Simulation summary

Cs2AuAs (Cmcm) / HLE17 / me* 0.49 mₑ
Ba2SrMgAg2 (I4/mmm) / DFT-r2SCAN / N(E) within ~0.4 eV of EF 0.817 states/eV per atom / ω_max(Γ) of the simulation cell 153.8 cm-1 / mixing enthalpy with respect to P4/mmm Ba3MgAg2 and P4/mmm Sr3MgAg2 -1.698 meV per atom
Ca3ZnO4 (Cmmm) / mTASK / me* 0.42 mₑ
MnNi7 (Fm-3m) / PBEsol+SOC / net spin moment 0.96 μB/atom
AgCd2AlTe4 (I-42m), 1.5 GPa / DFT-r2SCAN / V/N 31.9 Å^3/atom
magnesium germanium nitride (I-42d), 6 GPa / DFT-HSE06 / calculated minimum direct band gap 4.236 eV [measured: MgGeN2 (Pna21): band gap = 4.28 eV (film, optical transmittance)]
barium zincate (Cmcm), 8 GPa / DFT-PBEsol / V/N 14.1 Å^3/atom [measured: BaZnO2 (P3121) at ambient pressure: volume = 17.00 Å³/atom (diffraction)]
MgTiRuIr (F-43m) / OFR2 / N(E) within ~0.2 eV of EF 0.683 states/eV per atom / mean Fermi velocity ⟨vF⟩ 4.515 10⁵ m/s
boron nitride (F-43m), ε_[111] = +1.2%, uniaxial / CHGNet 0.3.0 (machine-learned potential) / V/N 6.0 Å^3/atom [measured: unstrained BN (F-43m): volume = 5.91 Å³/atom (diffraction)]
scandium fluoride (P-3m1) / DFT-PBEsol / ⟨ε∞⟩ 2.838 / directionally averaged long-wavelength refractive index 1.685 / birefringence n∥ − n⊥ relative to the optic axis 0.004 [measured: ScF3 (Pm-3m): refractive index = 1.401 (at 589 nm, only one index listed)]
TaNbW4Mo2 (P-4m2) / SCAN+rVV10 (remark: doubtful: it includes the strain energy of another functional's geometry) / formation energy -0.10 eV per atom
AgGa4AlSe8 (P-42m) / HISS+SOC / calculated energy gap 1.94 eV
KScC2O6 (R-3) / DFT-PBEsol / me* 1.20 mₑ
PtAg3 (Pm-3m), ε_[111] = +1%, uniaxial / AM05 / N(E) within ~0.2 eV of EF 0.331 states/eV per atom / mean Fermi velocity ⟨vF⟩ 8.521 10⁵ m/s / ΔE vs. the undeformed cell 0.685 meV per atom / uniaxial stress σ (positive in tension) 1.560 GPa
HfZrPd3Ag (Imm2) / DFT-HSE06 / V/N 17.4 Å^3/atom
RbTaSe2 (P-6m2) / WC / calculated minimum direct band gap 1.008 eV